Q: What does SevenNet-l3i5 (machine-learned potential) give for CInY₂ [R-3m] (remark: without LO-TO splitting)?
A: The ω_max(Γ) is 379 cm-1.

Task: estimate the DFT-PBEsol result for BiInSe₂ [R3m] (remark: without LO-TO splitting).
Answer: ω_max(Γ) 141 cm-1

Task: estimate the DFT-PBEsol result for Co2Sn3Pb [Fmm2] (at 2 GPa) (remark: without LO-TO splitting).
Answer: ω_max(Γ) 222 cm-1

Q: What does PET-MAD-S 1.6 (machine-learned potential) give for CsH₂NaPd [I4mm] (remark: without LO-TO splitting)?
A: The ω_max(Γ) is 1728 cm-1.

Task: estimate the DFT-PBEsol result for IrCo4 [R-3m] (remark: without LO-TO splitting).
Answer: ω_max(Γ) 282 cm-1

Q: What does DFT-HSE06 give for Sc4InAl [P-6m2] (+1.5% shear strain between [0001] and [1-100]) (remark: without LO-TO splitting)?
A: The ω_max(Γ) is 282 cm-1.

Task: estimate the DFT-PBEsol result for CdCl₆RhTl [P312] (-1% biaxial strain in the (10-10) plane) (remark: without LO-TO splitting).
Answer: ω_max(Γ) 323 cm-1

Experiment gives Si0.5Ge0.5 (diamond-type random alloy, Fd-3m) a highest zone-centre phonon of 490 cm⁻¹ (film, 300 K, Raman scattering).
Task: estimate the DFT-PBEsol result for ordered Si₀.₅Ge₀.₅ [P-3m1] (remark: without LO-TO splitting).
Answer: ω_max(Γ) 479 cm-1

Task: estimate the PET-OMAD-S (machine-learned potential) result for AlGaNP [Pmc2₁] (remark: without LO-TO splitting).
Answer: ω_max(Γ) 682 cm-1

Task: estimate the DFT-PBEsol result for β-BaHfO₈P₂ (+1.5% biaxial strain in the (0001) plane, other dimensions held) (remark: without LO-TO splitting).
Answer: ω_max(Γ) 1172 cm-1

Q: What does DFT-PBEsol give for BiSe₄Tl₃ [I4/mmm] (remark: without LO-TO splitting)?
A: The ω_max(Γ) is 125 cm-1.

Q: What does DFT-HSE06 give for Cu₃Ru₂ [I4/mmm] (remark: without LO-TO splitting)?
A: The ω_max(Γ) is 241 cm-1.

Q: What does DFT-PBEsol give for C₃Ca₃Se [Cmmm] (remark: without LO-TO splitting)?
A: The ω_max(Γ) is 1677 cm-1.

In the lab, BaSi2 (orthorhombic, Pnma) shows a highest zone-centre phonon of 486 cm⁻¹ (film, Raman microscopy).
Task: estimate the DFT-r2SCAN result for BaSi2 [P4332] (+2% biaxial strain in the (111) plane) (remark: without LO-TO splitting).
Answer: ω_max(Γ) 341 cm-1

Q: What does DFT-r2SCAN give for In2AlBAs4 [Amm2] (remark: without LO-TO splitting)?
A: The ω_max(Γ) is 521 cm-1.

Task: estimate the DFT-PBEsol result for CaAg2SiS4 [I-42m] (remark: without LO-TO splitting).
Answer: ω_max(Γ) 502 cm-1

Q: What does DFT-HSE06 give for CsIO3 [R3m] (remark: without LO-TO splitting)?
A: The ω_max(Γ) is 804 cm-1.

Task: estimate the PET-OMAD-S (machine-learned potential) result for HfN₄NbTi₂ [I4/mmm] (remark: without LO-TO splitting).
Answer: ω_max(Γ) 635 cm-1

Task: estimate the DFT-HSE06 result for AuRb [Fm-3m] (remark: without LO-TO splitting).
Answer: ω_max(Γ) 59 cm-1

Task: estimate the optB88-vdW result for MgTa2Ti [P4/mmm] (remark: without LO-TO splitting).
Answer: ω_max(Γ) 244 cm-1

Experiment gives unstrained InSb (zincblende, F-43m) a highest zone-centre phonon of 179.6 cm⁻¹ (300 K, polarized micro-Raman).
Q: What does DFT-r2SCAN give for InSb-IV [Cmcm] (+2.4% uniaxial strain along [100], other dimensions held) (remark: without LO-TO splitting)?
A: The ω_max(Γ) is 163 cm-1.

Task: estimate the DFT-r2SCAN result for Co₃RuSr₈ [Pm-3m] (on the lattice of Sr8RuIr3) (remark: doubtful: the run may have ended in a false, metastable or unconverged electronic or spin state; without LO-TO splitting).
Answer: ω_max(Γ) 398 cm-1

Q: What does DFT-r2SCAN give for Ag₂MgS₄Si [I-42m] (at 2 GPa) (remark: without LO-TO splitting)?
A: The ω_max(Γ) is 519 cm-1.

Q: What does PET-OMAD-S (machine-learned potential) give for MgHgS2 [P3m1] (+2.25% uniaxial strain along [1-100]) (remark: without LO-TO splitting)?
A: The ω_max(Γ) is 344 cm-1.

Task: estimate the DFT-PBEsol result for AlMo₂W [Fm-3m] (remark: without LO-TO splitting).
Answer: ω_max(Γ) 325 cm-1

Q: What does DFT-r2SCAN give for HfPt5 [Cmmm] (remark: without LO-TO splitting)?
A: The ω_max(Γ) is 172 cm-1.

Q: What does DFT-r2SCAN give for CsAuMgTe2 [Cmme] (+3% biaxial strain in the (010) plane, other dimensions held) (remark: without LO-TO splitting)?
A: The ω_max(Γ) is 273 cm-1.

Task: estimate the DFT-HSE06 result for CGe₃Si₂SnZr [Cm] (remark: without LO-TO splitting).
Answer: ω_max(Γ) 719 cm-1

Q: What does MACE-MPA-0 (machine-learned potential) give for Au₂BaP₄ [I4/mmm] (remark: without LO-TO splitting)?
A: The ω_max(Γ) is 360 cm-1.

Q: What does PET-OMAD-S (machine-learned potential) give for AuPd₂Zn₃ [P4/mmm] (+1.5% biaxial strain in the (001) plane) (remark: without LO-TO splitting)?
A: The ω_max(Γ) is 199 cm-1.

Experimentally, unstrained Se (trigonal, P3121) has a highest zone-centre phonon of 237 cm⁻¹ (A1 Raman).
Task: estimate the r2SCAN+D3(BJ) result for t-Se (+1.5% uniaxial strain along [1-100]) (remark: doubtful: it relaxed to a cell whose proportions differ from the given one's by over 8%; without LO-TO splitting).
Answer: ω_max(Γ) 236 cm-1

Task: estimate the DFT-HSE06 result for LaGaSe2 [P21] (at 4 GPa) (remark: without LO-TO splitting).
Answer: ω_max(Γ) 243 cm-1